First-principles data

At the GGA-PBE level, rock-salt MgO (+3% (111) biaxial strain) shows a mean high-frequency relative permittivity of 3.314, a zero-frequency electronic refractive index (directional average) of 1.821 and an optical birefringence (extraordinary minus ordinary) of -0.017. In experiments on unstrained MgO (fcc, Fm-3m), the refractive index is 1.736 (at 589 nm). In experiments on unstrained MgO (rocksalt, Fm-3m), the electronic permittivity is 2.95 (single crystal, 295 K, infrared reflectance).
At the GGA-PBEsol level, Ag2HgI4 in I-4 (-1.2% (001) biaxial strain) (remark: doubtful) shows a mean high-frequency relative permittivity of 6.082 and a zero-frequency electronic refractive index (directional average) of 2.466.
At the GGA-PBEsol level, Sr2ZnN2 in I4/mmm (+1% (100) biaxial strain) (remark: doubtful) shows a mean high-frequency relative permittivity of 6.435 and a zero-frequency electronic refractive index (directional average) of 2.537.
At the GGA-PBEsol level, beta-NaS (remark: doubtful) shows a mean high-frequency relative permittivity of 4.303 and a zero-frequency electronic refractive index (directional average) of 2.074.
According to GGA-PBEsol, rock-salt KH has a mean high-frequency relative permittivity of 2.853, a zero-frequency electronic refractive index (directional average) of 1.689 and an optical birefringence (extraordinary minus ordinary) of 0.000. Experiment gives KH (Fm-3m) a refractive index of 1.453 (cubic, at 589 nm).
At the GGA-PBE level, TaSbO5 in Pm (+3.6% uniaxial strain along [010]) (remark: doubtful) shows a mean high-frequency relative permittivity of 5.158 and a zero-frequency electronic refractive index (directional average) of 2.271.
According to GGA-PBE, rutile GeO2 in P4_2/mnm (-3.6% [001] uniaxial strain) has a mean high-frequency relative permittivity of 4.208 and a zero-frequency electronic refractive index (directional average) of 2.051. Experiment gives unstrained GeO2 (P42/mnm) an electronic permittivity of 4.1 (in the basal plane). Experiment gives unstrained GeO2 (crystalline, 6-coordinated Ge, P42/mnm) a refractive index of 2.016 (at 589 nm, mean over crystal directions if anisotropic).
According to GGA-PBEsol, YTlBr4 in Cmmm has a mean high-frequency relative permittivity of 3.857.